r²SCAN predicts that α-Ti (P63/mmc) (+0.5% biaxial strain in the (10-10) plane) has a calculated band gap of 0.0 eV. In experiments on unstrained Ti (P63/mmc), the band gap is 0 eV (a metal, no gap).